Computed values

- In (001) surface in No. 139, thickness t = 6.9 Å: PBE+rVV10L density of states within about 0.2 eV of the Fermi level 0.582 states/eV per atom
- CoAgCu2 in No. 156, Fe_Co, 25% Fe-doped: DFT (PBEsol) density of states within about 0.4 eV of the Fermi level 0.679 states/eV per atom, spin polarisation near the Fermi level -49.53 %, net spin moment of the cell 7.845 μB, largest spin moment on one atom 2.809 μB
- Mg3ZnO4 in No. 221, Va_O^0 (next to 4 Mg and 2 Zn), 32 atoms per supercell, pure elements as reference: SevenNet-0+D3(BJ) (machine-learned potential) formation energy 6.29 eV
- Mg5Zn2O7 in No. 12: MACE-MPA-0 (machine-learned potential) lowest optical phonon at the zone centre (negative if imaginary) 140.2 cm⁻¹
- SnGe2Si5C4 in No. 6: DFT (PBE) volume 14.3 Å³ per atom
- Mg3SSe2 in No. 119: HSE06@PBE calculated smallest direct gap 3.739 eV
- KNaH2 in P4/mmm, (110) surface, 7.7 Å film: HSE06 hybrid DFT calculated smallest direct gap 4.017 eV
- Ga2AlPSb2 (11-20) surface in No. 156, thickness t = 6.3 Å: DFT (PBEsol) mean distance to the nearest neighbour 2.504 Å, distance between the film's outermost nuclei 4.971 Å, shortest distance between two atoms 2.329 Å
- SnGe2N4 in No. 9, Fe_Ge (site 2 of 2), 25% Fe-doped: WC net spin moment of the cell 4 μB, largest spin moment on one atom 3.233 μB
- Ru2O3 in C2/c: DFT (PBE) bulk modulus 248 GPa
- A-type Lu2O3 (0001) surface, thickness t = 11.5 Å: PBE+D3(BJ) electron affinity 2.79 eV [expt.: Lu2O3 (Ia-3): electron affinity 2 eV]
- GdYPt2Bi2 in R3m: DFT (PBEsol) lattice constant a 4.713 Å, lattice constant c 23.10 Å
- InGaP2 in No. 38: DFT-LDA (remark: doubtful: it includes the strain energy of another functional's geometry) formation energy -0.28 eV per atom
- Ni2FePt in No. 123: RPBE density of states within about 0.4 eV of the Fermi level 0.813 states/eV per atom, spin polarisation near the Fermi level -52.55 %, largest spin moment on one atom 2.982 μB
- Na3BiO4 (100) surface in No. 121, thickness t = 13.1 Å: HSE06@PBE calculated smallest direct gap 2.377 eV [expt.: bulk Na3BiO4 (monoclinic, P2/c): band gap 2.61 eV (powder)]
- InTe in P-6m2, sheet, 2 layers: SCAN calculated smallest direct gap 1.289 eV [expt.: InTe (P63/mmc): band gap 1.8 eV (film, 2 layers, scanning tunnelling spectroscopy)]
- Ga4TeSeS2, Ga_Te^0 in a sheet, 32-atom host supercell: r2SCAN meta-GGA (remark: doubtful) work function 5.31 eV
- Sn2SSe (11-20) surface in No. 166, thickness t = 8.4 Å: DFT (PBE) surface energy 0.13 J/m²
- alpha-KHF2 in No. 140: DFT-LDA (remark: doubtful: it includes the strain energy of another functional's geometry) formation energy -2.54 eV per atom [expt.: formation enthalpy -927.8 kJ/mol (298.15 K, evaluated thermochemical table)]
- GeSb2SeTe3 in No. 160: rev-vdW-DF2 (remark: doubtful: the gap is so narrow that the bands may be inverted) mean electron effective mass 0.14 electron masses
- Ga3P2N in Cmc21: DFT (PBEsol) volume 16.7 Å³ per atom
- InAl2As3 in I-4m2: DFT (PBEsol) (remark: doubtful) static dielectric constant 13.4
- Mg3Sc in No. 221, Pb_Mg, substituted fraction x = 1/24: r2SCAN+SOC density of states within about 0.4 eV of the Fermi level 0.747 states/eV per atom
- Co2CuAl, (001)-cut slab, around 8 Å in thickness, indices relative to the ordered structure's axes: WC density of states within about 0.2 eV of the Fermi level 1.026 states/eV per atom, spin polarisation near the Fermi level -47.26 %, largest spin moment on one atom 1.360 μB
- Al2AsSb in No. 8: DFT (PBE) mean electron effective mass 0.32 electron masses
- NaBa3N in No. 194, O_N, substituted fraction x = 1/6: DFT (PBEsol) (remark: doubtful: the average over energy may be far from the value at the Fermi level itself, and can even change the other way) density of states within about 0.4 eV of the Fermi level 0.822 states/eV per atom
- LaYCl6 in No. 174: DFT-LDA (remark: doubtful: it includes the strain energy of another functional's geometry) energy of mixing from LaCl3 and YCl3 in the P63/m structure 11.52 meV/atom
- IrS2 in Pa-3: LDA (VWN) (remark: doubtful) density of states within about 0.4 eV of the Fermi level 0.669 states/eV per atom
- ZrTi4N5 (001) surface in No. 71, thickness t = 22.7 Å: DFT (PBEsol) density of states within about 0.2 eV of the Fermi level 0.435 states/eV per atom
- CsRb (110) surface in No. 221, thickness t = 8.1 Å: DFT (PBE) mean distance to the nearest neighbour 5.083 Å, distance between the film's outermost nuclei 4.976 Å, shortest distance between two atoms 5.083 Å
- hexagonal Na3P in No. 194, Si_P, substituted fraction x = 1/6: DFT (PBEsol) net spin moment of the cell 1 μB, largest spin moment on one atom 0.158 μB
- InGaAlP3 in No. 156: DFT-LDA mean electron effective mass 0.11 electron masses